Computed values

DFT-PBEsol gives Ru2PN3 (space group #6) an enthalpy of formation of 0.1 eV/atom. DFT-PBEsol gives C substituting for N in NaBa4B3N6 (space group Im-3m) (1 in 12) a calculated largest energy gap near the Fermi level of 1.593 eV and a calculated ε(lowest unoccupied) − ε(highest occupied) of 0.000 eV. DFT-HSE06 gives a Pt_Al center in CsCl-type ruthenium aluminide (1 in 16) a substitution energy of 1.9 eV. DFT-r2SCAN gives a Cl_Se center in AuBa2Se (space group #63) (1 in 8) a lattice parameter a of 4.548 Å, a lattice constant b of 25.77 Å, a lattice constant c of 4.820 Å, an average distance from the impurity site to the 6 nearest atoms of 3.366 Å and a change in average atomic volume of -0.929 %. HISS gives the (010) ordered In0.25Ga0.25Al0.5N surface (space group #12) (7.5 Å film) a calculated minimum direct band gap of 1.020 eV. DFT-PBEsol predicts that a Li_Si center in dizirconium silicide (space group #140) (1 in 8) has a substitution energy of 3.6 eV. DFT-HSE06 gives a neutral v_Pt center (site 2 of 3) in Cu3Pt5 (space group #166) (32-atom cell, Cu-rich) (remark: doubtful: it includes the strain energy of another functional's geometry) a defect formation enthalpy ΔH_f of 1.2 eV. DFT-HSE06 predicts that barium manganite (space group #160) has a calculated largest energy gap near the Fermi level of 3.573 eV, a calculated ε(lowest unoccupied) − ε(highest occupied) of 3.573 eV and a highest spin moment of any atom of 2.721 Bohr magnetons. When BaMnO3 (P63/mmc) is measured, the ordered moment is 1.31 μB (for Mn, 1.7 K, neutron powder diffraction). DFT-HSE06 gives lithium hydrogen selenide (space group #9) a calculated largest energy gap near the Fermi level of 3.838 eV and a calculated ε(lowest unoccupied) − ε(highest occupied) of 3.838 eV. DFT (LDA) predicts that Al2Ga4As3P3 (space group #5) has an enthalpy of formation of -0.4 eV/atom. HSE12s gives the (110) Sc5SiS4 surface (space group #87) (5.8 Å film) a vacuum work function of 2.6 eV. rVV10 gives a neutral v_Te center (site 3 of 5) in Pd3Zr2Te10 (space group #2) (30-atom cell) an average outward breathing displacement of the defect's nearest neighbours of 0.203 Å and a largest host-atom relaxation distance of 0.271 Å. PBEsol+D3(BJ) gives the (100) ordered Cd0.8Zn0.2S surface (space group #44) (8.1 Å film) an EA of 4.3 eV. HSE06+D3(BJ) gives an In_Ti center in 1T-titanium ditelluride (space group #164) (1 in 9) an average DOS within approximately ±0.4 eV of the Fermi level of 0.245 states/eV per atom. OFR2 predicts that a Ge_Si center (site 2 of 3) in Fe11Si5 (space group #221) (1 in 10) (remark: doubtful: the average over energy may be far from the value at the Fermi level itself, and can even change the other way) has a spin polarisation near the Fermi level of 41.95 %. TASK gives a Sb_Se center (site 4 of 4) in lanthanum diselenide (space group #28) (1 in 16) (remark: doubtful) a cell spin magnetic moment of 0.332 Bohr magnetons and a highest spin moment of any atom of 0.051 Bohr magnetons. DFT-HSE06 gives the (010) Rh5V surface (space group #65) (22.5 Å film) a vacuum work function of 4.6 eV. DFT-HSE06 gives an Al_In center in InCu2BaS4 (space group #121) (1 in 4) a substitution energy of -1.4 eV. MACE-MPA-0+D3(BJ) (machine-learned potential) gives Tb3Tl2RbS6 (space group #12) a B_0 of 45 GPa. DFT (LDA) gives Ru2SrO6 (space group #162) (remark: doubtful: it includes the strain energy of another functional's geometry) an enthalpy of formation of -1.8 eV/atom. MEAM (force field) gives the (0001) Ni2Fe2Mn surface (space group #166) (12.0 Å film) a surface energy of 2.2 J m-2. DFT-HSE06 predicts that a B_C center (site 1 of 2) in β-niobium subcarbide (8.33% B) has an average DOS within approximately ±0.4 eV of the Fermi level of 0.359 states/eV per atom. DFT-PBEsol gives a Te_As center (next to 3 Al and 1 In) in ordered In0.5Al0.5As0.25Sb0.75 (space group #8) (1 in 6) (remark: doubtful) a substitution energy of 0.2 eV. r2SCAN+SOC predicts that Pt2Cu3Zn3 (space group Pmmm) has an average DOS within approximately ±0.4 eV of the Fermi level of 0.282 states/eV per atom. DFT-PBEsol predicts that a Pt_Pd center (site 3 of 4) in BiPd2O4 (space group #2) (1 in 8) has an average DOS within approximately ±0.4 eV of the Fermi level of 0.252 states/eV per atom. mBJ predicts that Ge substituting for Ga in NaGaTe2 (space group I-42d) (1 in 8) has a cell spin magnetic moment of 1 Bohr magnetons and a highest spin moment of any atom of 0.145 Bohr magnetons. WC gives Zn substituting for Ga (site 3 of 7) in Mg3Ga13 (space group Amm2) (1 in 26) an average DOS within approximately ±0.4 eV of the Fermi level of 0.361 states/eV per atom. TM predicts that Al3B2N4P (space group Imm2) (remark: doubtful: it includes the strain energy of another functional's geometry) has a ΔE_mix vs. Imm2 B5N4P and Imm2 Al5N4P of 135.9 meV per atom. DFT-r2SCAN predicts that TaCs2BrCl3I2 (space group #42) has a mean nearest-neighbour distance of Br of 2.589 Å. DFT-PBEsol predicts that a C_N center (next to 6 Sc) in ordered Sc0.75In0.25N (space group #221) (6.25% C) (remark: doubtful: the moment doesn't fit the electron count, so bands are partly filled on this k-mesh) has a cell spin magnetic moment of 0.544 Bohr magnetons and a highest spin moment of any atom of 0.059 Bohr magnetons. r2SCAN+rVV10 predicts that a sheet of ZrSn2PtSe8 (space group C2) (1 layer) has a VBM depth below vacuum of 6.1 eV. DFT-HSE06 predicts that a thin film exposing the (100) face of Ni5Ge (about 11 Å thick, with Pd for the outermost Ni) has a calculated energy gap of 0.0 eV.